formula; symmetry; case; method; theoretical lowest direct bandgap [eV]; measured
rock-salt AgBr; Fm-3m; on the r2SCAN structure; B3LYP; 4.05; AgBr (phase not stated): smallest direct gap = 4.44 eV (4.2 K, exciton peak plus binding energy, optical absorption)
rhombohedral BiI3; R-3; -; r2SCANh; 3.33; smallest direct gap = 1.96 eV (single crystal, spectroscopic ellipsometry)